Simulation summary

* Ge5Si (P3m1, no. 156), +1.6% axial strain in the [0001] direction: r2SCAN0 (remark: doubtful: the run may have ended in a false, metastable or unconverged electronic or spin state) calculated smallest direct gap 1.886 eV
* HfTi2Te6 (P-31m, no. 162): rVV10 (remark: without LO-TO splitting) highest-frequency Γ mode without LO–TO splitting 231 cm-1
* In3BN2P2 (P-4m2, no. 115): DFT-r2SCAN density of states within about 0.2 eV of the Fermi energy 0.097 states/eV per atom
* Pd7Sb (Fm-3m): DFT-PBEsol (remark: without LO-TO splitting) highest-frequency Γ mode without LO–TO splitting 227 cm-1
* rock-salt zinc monoxide, +1.8% shear deformation between [110] and [001]: DFT-r2SCAN mean NN distance 2.139 Å, minimum first-shell coordination distance d_min of Zn 2.139 Å, maximum first-shell bond length around zinc 2.139 Å
* InGaAlN3 (Cm), +1.6% biaxial strain in the (010) plane: DFT-r2SCAN V/N 12.6 Å3/atom
* Sc3CoNiZn (I4/mmm, no. 139): DFT-PBEsol density of states within about 0.4 eV of the Fermi energy 0.674 states/eV per atom, VRH shear modulus G 45.28 GPa, VRH Young's modulus 119.1 GPa, highest zone-center phonon frequency of the computed cell 283.1 cm-1, ΔE_mix vs. P4/mmm Sc3Co2Zn and P4/mmm Sc3Ni2Zn 3.498 meV atom⁻¹, Poisson's ratio from the Hill-averaged bulk and shear moduli 0.315
* Ba2Ca2P2O (I4/mmm), on the lattice of Ba2Ca2As2O: DFT-r2SCAN mean NN distance 2.727 Å, average distance from the P site to its 9 nearest neighbors 3.314 Å
* Ga3GeCN3 (Pm, no. 6), pressurized to 1.5 GPa: DFT-PBEsol (remark: without LO-TO splitting) highest-frequency Γ mode without LO–TO splitting 743 cm-1
* SrO (P63/mmc): DFT-r2SCAN V/N 17.0 Å3/atom [measured: SrO (Fm-3m): volume 17.18 Å³/atom (diffraction)]
* LaCo5Al2 (I4/mmm, no. 139): PET-OMat-S (machine-learned potential) lowest optical phonon frequency at Γ (imaginary shown as negative) 55.47 cm-1
* InAlSb2 (P-4m2), +1% biaxial strain in the (001) plane: DFT-PBEsol strain-induced change in total energy 1.168 meV atom⁻¹, mean in-plane normal stress in the tension-positive convention 0.668 GPa
* Cd5MgSSe5 (R3, no. 146): r2SCAN0 V/N 27.5 Å3/atom
* Rb2MgICl3 (Immm): DFT (LDA) hole effective mass (harmonic mean over directions) 1.148 m0
* K4H2ClBr (P2/m, no. 10), +3% biaxial (001) strain at constant perpendicular cell length: DFT-HSE06 lowest optical phonon frequency at Γ (imaginary shown as negative) 51.87 cm-1
* Li2SrTiO4 (I-42m, no. 121): MACE-MPA-0 (machine-learned potential) V/N 12.5 Å3/atom
* Ba2Zn3Ga (Pmm2, no. 25): DFT-HSE06 density of states within about 0.2 eV of the Fermi energy 0.667 states/eV per atom
* nickel(II) stannate (NiSnO3) (R-3, no. 148), -0.75% axial strain in the [11-20] direction: PET-OMat-S (machine-learned potential) (remark: without LO-TO splitting) highest-frequency Γ mode without LO–TO splitting 597 cm-1
* ZrHf2S2Se4 (C2, no. 5): r2SCAN+rVV10 (remark: without LO-TO splitting) highest-frequency Γ mode without LO–TO splitting 305 cm-1
* AlIn3O6 (R3, no. 146): DFT-HSE06 electron band mass 0.25 m0
* tantalum(IV) telluride (TaTe2) (R3m, no. 160): r2SCAN+rVV10 cell length a 3.686 Å, cell length c 20.89 Å, ρ 8.841 g/cm³, mean NN distance 2.793 Å [measured: TaTe2 (C2/m): density 9.4 g/cm³]
* PbCdBr2I2 (C2/m, no. 12): MACE-MPA-0+D3(BJ) (machine-learned potential) (remark: without LO-TO splitting) highest-frequency Γ mode without LO–TO splitting 129 cm-1
* K2Ca2BiAs (P4mm, no. 99): optB88-vdW calculated electronic band gap 1.04 eV
* Zn2HfTiO6 (R3, no. 146): PBE0+SOC lowest optical phonon frequency at Γ (imaginary shown as negative) 100.1 cm-1